{"compound": "CdHgSe2", "space_group": "No. 160", "method": "PBE+D3+SOC", "V/N [Å³/atom]": 28.4}
{"compound": "SnCuO2", "space_group": "Cm", "method": "DFT (LDA)", "formation energy from the elements [eV atom⁻¹]": -0.88}
{"compound": "YScGaN3", "space_group": "No. 156", "method": "PET-OMAD-S (machine-learned potential)", "min. optical phonon freq. at Γ (imag. as negative) [1/cm]": 93.83}
{"compound": "InSc5N6", "space_group": "No. 164", "method": "MACE-MPA-0 (machine-learned potential)", "arithmetic mean of the Voigt and Reuss shear moduli [GPa]": 132.5, "VRH-averaged elastic modulus E [GPa]": 320.8, "elastic modulus C11 [GPa]": 395.4, "elastic modulus C12 [GPa]": 100.4, "elastic modulus C13 [GPa]": 80.77, "elastic modulus C33 [GPa]": 350.4}
{"compound": "InGaS3", "space_group": "No. 8", "method": "PET-MAD-S 1.6 (machine-learned potential)", "remark": "doubtful: it relaxed to a cell whose proportions differ from the given one's by over 8%", "formation energy from the elements [eV atom⁻¹]": -0.73}
{"compound": "LiVS2", "space_group": "No. 12", "method": "DFT-PBEsol", "formation energy from the elements [eV atom⁻¹]": -1.15}
{"compound": "ZnSiO3", "space_group": "No. 8", "system": "uniaxial strain ∥ [001]: -1%", "method": "rigid-ion Morse (force field)", "strain energy [meV atom⁻¹]": 0.412, "uniaxial tensile stress (negative in compression) [GPa]": -1.274}
{"compound": "PtNi2Fe3", "space_group": "P3m1", "method": "PET-OMat-S (machine-learned potential)", "min. optical phonon freq. at Γ (imag. as negative) [1/cm]": 108.1}
{"compound": "In3GaTe2S2", "space_group": "P3m1", "system": "-0.75% biaxial strain in the (0001) plane", "method": "PET-MAD-S 1.6+D3(BJ) (machine-learned potential)", "V/N [Å³/atom]": 29.1}
{"compound": "SnO2", "space_group": "No. 61", "method": "DFT-PBEsol", "V/N [Å³/atom]": 12.7, "expt.": "SnO2 (P42/mnm): volume 11.91 Å³/atom (diffraction)"}
{"compound": "MoCrB8", "space_group": "No. 12", "system": "uniaxial strain ∥ [010]: -1.6%", "method": "DFT-PBEsol", "maximum distance from B to its first-shell neighbors [angstrom]": 2.261, "average strain perpendicular to the loading direction [%]": 0.248}
{"compound": "cubic KMnF3", "system": "ferromagnetic", "method": "rev-vdW-DF2+U", "highest spin magnetic moment among all atomic sites [μ_B]": 4.684, "expt.": "KMnF3 (perovskite, Pm-3m): ordered moment 5.1 μB (for Mn, neutron diffraction)"}
{"compound": "CdHg5Te6", "space_group": "P31m", "system": "+0.75% shear strain between [1-100] and [0001]", "method": "MACE-MPA-0 (machine-learned potential)", "strain energy [meV atom⁻¹]": 0.073, "shearing stress [GPa]": 0.084}
{"compound": "hexagonal Ge2Sb2Te5", "space_group": "No. 164", "system": "uniaxial strain ∥ [1-100]: -1%", "method": "PBE0@PBE", "calculated band-gap energy [eV]": 0.95, "expt.": "unstrained Ge2Sb2Te5 (hexagonal, P-3m1): optical gap 0.5 eV"}
{"compound": "Al4P3As", "space_group": "Pm", "method": "MS2", "remark": "doubtful: it includes the strain energy of another functional's geometry", "formation energy from the elements [eV atom⁻¹]": -0.72}
{"compound": "TaMoSe2Te2", "space_group": "P-6m2", "system": "+2.4% uniaxial strain along [1-100], other dimensions held", "method": "optB88-vdW", "average DOS within approximately ±0.2 eV of the Fermi level [states/eV per atom]": 0.584, "strain energy [meV atom⁻¹]": 5.681, "uniaxial tensile stress (negative in compression) [GPa]": 2.949}
{"compound": "RuCo2PtSi8", "space_group": "No. 123", "method": "DFT-PBEsol", "remark": "doubtful: it includes the strain energy of another functional's geometry", "formation energy from the elements [eV atom⁻¹]": -0.51}
{"compound": "Pb2Ge2Se3Te3", "space_group": "No. 8", "method": "rVV10", "density [g cm⁻³]": 6.611, "average nearest-neighbour interatomic distance [angstrom]": 2.830, "a-axis lattice constant [angstrom]": 19.62, "b-axis lattice constant [angstrom]": 4.194, "c-axis length [angstrom]": 7.416, "lattice parameter β (conventional cell) [°]": 103.9}
{"compound": "InYAlN3", "space_group": "No. 4", "method": "DFT-PBE", "harmonic average of the effective mass of holes over crystal directions [m_0]": 1.843}
{"compound": "YInN2", "space_group": "R-3m", "method": "DFT-PBE", "electron effective mass m* [m_0]": 0.16}
{"compound": "Al4Zr2C5", "space_group": "No. 166", "method": "DFT-r2SCAN", "calculated band-gap energy [eV]": 0.00}
{"compound": "Ge5Si9", "space_group": "No. 160", "method": "DFT (LDA)", "formation energy from the elements [eV atom⁻¹]": 0.01}
{"compound": "nitratine (NaNO3)", "space_group": "No. 167", "system": "uniaxial strain ∥ [11-20]: -1%", "method": "DFT-PBEsol", "electron effective mass m* [m_0]": 2.42}
{"compound": "TiAl", "space_group": "No. 129", "system": "uniaxial strain ∥ [100]: -1%", "method": "DFT-PBEsol", "min. optical phonon freq. at Γ (imag. as negative) [1/cm]": 99.75}